DFT results

We ran DFT (r2SCAN) on V5Ru2 (space group C2/m) and found that its length of lattice vector a is 9.469 Å, its length of lattice vector b is 2.963 Å, its lattice constant c is 6.638 Å, its mass per unit volume is 8.229 g/cc, its avg. NN distance r<sub>NN</sub> is 2.565 Å and its lattice parameter β (conventional cell) is 98.19 °. We ran DFT (r2SCAN) on Zn<sub>3</sub>Al<sub>2</sub>Zr<sub>3</sub>N<sub>8</sub> (space group Cm) and found that its length of lattice vector a is 11.37 Å, its length of lattice vector b is 6.852 Å and its lattice constant c is 5.278 Å. We ran DFT (PBEsol) on Se substituting for Cl (Se<sub>Cl</sub>) in Cs<sub>2</sub>PuCl<sub>6</sub> (space group P-3m1) (1 of 18 replaced) and found that its length of lattice vector a is 7.390 Å, its lattice constant c is 6.028 Å, its mean nearest-neighbor distance d<sub>NN</sub> of the dopant site is 2.562 Å and its relative change in volume per atom is 0.274 %. We ran DFT (PBEsol) on In substituting for Fe (In<sub>Fe</sub>) (next to 4 Fe and 4 Ge) in D03 Fe<sub>3</sub>Ge (4.17% In-doped) and found that its length of lattice vector a is 5.703 Å, its average distance from the dopant site to its 8 nearest neighbors is 2.615 Å and its relative change in volume per atom is 3.852 %. We ran DFT (r2SCAN) on Sb substituting for Ge in Zr4NiGe (space group I422) (1 in 4) and found that its length of lattice vector a is 6.585 Å, its lattice constant c is 5.431 Å, its average distance from the dopant site to its 10 nearest neighbors is 2.869 Å and its relative change in volume per atom is 1.866 %. We ran DFT (r2SCAN) on Si substituting for Al (Si<sub>Al</sub>) in Ti<sub>2</sub>Pd<sub>9</sub>Al (space group P4/mmm) (1 of 4 replaced) and found that its length of lattice vector a is 3.886 Å, its lattice constant c is 11.65 Å, its average distance from the dopant site to its 12 nearest neighbors is 2.722 Å and its relative change in volume per atom is -0.059 %. When Mg<sub>11</sub>AuZn<sub>2</sub>Ga<sub>2</sub> (space group P1) (large pair separation) is calculated with DFT (PBEsol), the length of lattice vector a is 8.400 Å, the length of lattice vector b is 9.561 Å, the lattice constant c is 9.591 Å and the d<sub>min</sub>(Au–Au) is 4.864 Å. When Cu<sub>2</sub>Ti<sub>3</sub>O<sub>8</sub> (space group C2/m) is calculated with DFT (r2SCAN) (remark: not the ground state), the length of lattice vector a is 9.656 Å, the length of lattice vector b is 5.796 Å and the lattice constant c is 5.114 Å. We ran DFT (r2SCAN) on SrO<sub>2</sub> (space group Cmcm) and found that its length of lattice vector a is 5.152 Å, its length of lattice vector b is 8.271 Å and its lattice constant c is 4.893 Å. When Sc substituting for Y (Sc<sub>Y</sub>) in LaYO<sub>2</sub> (space group R-3m) (1 of 7 replaced) is calculated with DFT (PBEsol), the length of lattice vector a is 3.817 Å, the lattice constant c is 19.15 Å, the average distance from the dopant site to its 2 nearest neighbors is 2.001 Å and the relative change in volume per atom is -0.960 %. We ran DFT (PBEsol) on TiNbMoCo (space group Imm2) and found that its length of lattice vector a is 3.185 Å, its length of lattice vector b is 4.250 Å, its lattice constant c is 8.659 Å, its mass per unit volume is 8.377 g/cc, its avg. NN distance r<sub>NN</sub> is 2.656 Å and its shortest interatomic contact is 2.656 Å. We ran DFT (r2SCAN) on Ta<sub>2</sub>NbW<sub>3</sub>Mo<sub>6</sub> (space group Immm) and found that its length of lattice vector a is 4.508 Å, its length of lattice vector b is 6.370 Å, its lattice constant c is 13.51 Å, its mass per unit volume is 13.54 g/cc, its avg. NN distance r<sub>NN</sub> is 2.755 Å and its shortest interatomic contact is 2.752 Å. When SnGe<sub>4</sub>C (space group Cm) is calculated with DFT (r2SCAN), the length of lattice vector a is 12.81 Å, the length of lattice vector b is 3.825 Å, the lattice constant c is 5.489 Å and the lattice parameter β (conventional cell) is 114.8 °. When Mg3Cd2HgTe6 (space group P3m1) is calculated with DFT (r2SCAN), the length of lattice vector a is 4.612 Å and the lattice constant c is 22.51 Å. When ZrPd<sub>2</sub>P<sub>2</sub> (space group P-3m1) is calculated with DFT (r2SCAN), the length of lattice vector a is 3.902 Å and the lattice constant c is 6.276 Å. We ran DFT (r2SCAN) on Se substituting for As (Se<sub>As</sub>) (site 2 of 2) in Ba<sub>2</sub>GeAs<sub>2</sub> (space group P2<sub>1</sub>/c) (1 of 16 replaced) and found that its length of lattice vector a is 8.780 Å, its length of lattice vector b is 9.780 Å, its lattice constant c is 7.731 Å, its mean nearest-neighbor distance d<sub>NN</sub> of the dopant site is 2.554 Å and its relative change in volume per atom is 0.112 %. We ran DFT (r2SCAN) on Ca substituting for Ba (Ca<sub>Ba</sub>) in BaLaZn<sub>4</sub> (space group P6/mmm) (25% Ca-doped) and found that its length of lattice vector a is 4.684 Å, its lattice constant c is 7.777 Å, its average distance from the dopant site to its 14 nearest neighbors is 3.556 Å and its relative change in volume per atom is -3.188 %. We ran DFT (r2SCAN) on Be<sub>17</sub>Hf<sub>2</sub> (space group R-3m) and found that its length of lattice vector a is 7.468 Å and its lattice constant c is 10.89 Å. In experiments on Be17Hf2 (R-3m), a = 7.499 Å (Th2Zn17 type). We ran DFT (r2SCAN) on Pd<sub>6</sub>SnTe<sub>2</sub> (space group Cm) and found that its length of lattice vector a is 5.734 Å, its length of lattice vector b is 5.733 Å and its lattice constant c is 10.78 Å. When Te substituting for Sb (Te<sub>Sb</sub>) (next to 5 In and 1 Sb) in In<sub>3</sub>AsSb<sub>2</sub> (space group Cm) (1 of 8 replaced) is calculated with DFT (r2SCAN), the length of lattice vector a is 6.308 Å, the length of lattice vector b is 5.811 Å, the lattice constant c is 17.62 Å, the average distance from the dopant site to its 6 nearest neighbors is 3.123 Å and the relative change in volume per atom is -0.935 %. We ran DFT (PBEsol) on Mn<sub>3</sub>Fe<sub>2</sub>Pd<sub>2</sub>Ni<sub>3</sub> (space group P4mm) and found that its length of lattice vector a is 2.696 Å and its lattice constant c is 16.99 Å. We ran DFT (r2SCAN) on In<sub>4</sub>PAs<sub>2</sub>Sb (space group P-42m) and found that its length of lattice vector a is 6.175 Å and its lattice constant c is 6.165 Å. We ran hybrid DFT (HSE06) on NaCuS (space group Cmcm) and found that its length of lattice vector a is 3.940 Å, its length of lattice vector b is 6.819 Å, its lattice constant c is 8.056 Å, its mass per unit volume is 3.639 g/cc, its avg. NN distance r<sub>NN</sub> is 2.527 Å and its mean interatomic distance between sodium and its 12 nearest neighbouring atoms is 3.038 Å. We ran DFT (PBEsol) on Hf<sub>2</sub>Zr<sub>3</sub>CrN<sub>6</sub> (space group P-3m1) and found that its length of lattice vector a is 3.180 Å and its lattice constant c is 15.18 Å. We ran DFT (r2SCAN) on Li substituting for Cu (Li<sub>Cu</sub>) in Cu<sub>3</sub>Ge (space group P6<sub>3</sub>/mmc) (1 of 18 replaced) and found that its length of lattice vector a is 5.241 Å, its lattice constant c is 4.172 Å, its average distance from the dopant site to its 12 nearest neighbors is 2.601 Å and its relative change in volume per atom is 0.130 %. We ran DFT (r2SCAN) on NbMo<sub>3</sub>N<sub>4</sub> (space group P3m1) and found that its length of lattice vector a is 2.867 Å and its lattice constant c is 22.91 Å. We ran DFT (r2SCAN) on Cl substituting for Se (Cl<sub>Se</sub>) (5-fold site) in Ba<sub>2</sub>Se<sub>3</sub> (space group I4<sub>1</sub>md) (1 of 18 replaced) and found that its length of lattice vector a is 6.222 Å, its lattice constant c is 16.76 Å, its mean nearest-neighbor distance d<sub>NN</sub> of the dopant site is 3.189 Å and its relative change in volume per atom is -0.284 %. When S substituting for P in La4GePTe2 (space group P2/m) (1 in 4) is calculated with DFT (r2SCAN), the length of lattice vector a is 7.673 Å, the length of lattice vector b is 4.441 Å, the lattice constant c is 7.888 Å, the average distance from the dopant site to its 6 nearest neighbors is 3.070 Å and the relative change in volume per atom is -0.463 %. We ran DFT (r2SCAN) on MgZnO2 (space group C2/m) and found that its length of lattice vector a is 9.939 Å, its length of lattice vector b is 2.997 Å and its lattice constant c is 8.471 Å. When N substituting for C in Mo2C (space group Pbcn) (1 in 8) is calculated with DFT (r2SCAN), the length of lattice vector a is 4.736 Å, the length of lattice vector b is 6.052 Å, the lattice constant c is 5.199 Å, the average distance from the dopant site to its 6 nearest neighbors is 2.109 Å and the relative change in volume per atom is -0.251 %. When YPd<sub>2</sub>Al (space group P6<sub>3</sub>/mmc) is calculated with DFT (r2SCAN), the length of lattice vector a is 4.347 Å and the lattice constant c is 9.150 Å. In experiments on YPd2Al (P63/mmc), a = 4.339, c = 9.105 Å (single crystal, single-crystal X-ray diffraction). When Y<sub>2</sub>NiZn (space group Fm-3m) is calculated with DFT (r2SCAN), the length of lattice vector a is 6.929 Å.